Calculated properties

| Crystal | Space group | System | Functional | Volume [Å³/atom] | experiment |
|---|---|---|---|---|---|
| RaAu2Cl6 | Immm | - | vdW-DF-cx | 27.5 | - |
| MgSnCu4 | F-43m | - | DFT-HSE06 | 14.7 | - |
| BSe | R-3m | 0.5 GPa | rev-vdW-DF2 | 16.1 | - |
| SiO2 | Cc | - | r²SCAN+D4 | 14.6 | volume = 14.74 Å³/atom (diffraction) |
| In3GaAlAs5 | Cm | - | B3LYP | 27.2 | - |
| Cs3SO4Br | P-43m | - | vdW-DF2 | 29.9 | - |
| BeCd3S4 | P-43m | - | DFT-PBEsol | 21.6 | - |
| HgZn3Te4 | R3m | - | Stillinger-Weber (force field) | 29.6 | - |
| Cu3AsSe2S2 | Cmm2 | - | HSE12 | 19.9 | - |
| LaYMo2N6 | Pm | - | DFT (LDA) | 15.6 | - |
| Mg4RhPd2Au | R-3m | - | TM | 15.6 | - |
| BaPt3 | R-3m | - | HSEsol | 23.9 | - |
| MoN2 | P-6m2 | 8 GPa | DFT-PBEsol | 9.1 | - |
| α-NaFeO2-type SrHfN2 | - | +1% equibiaxial strain in (0001) | CHGNet 0.3.0 (machine-learned potential) | 14.5 | - |
| Ca2Rh3Cu2B4 | Fmmm | - | r²SCAN+rVV10 | 13.1 | - |
| ScInW2N6 | Pm | - | DFT-r2SCAN | 14.1 | - |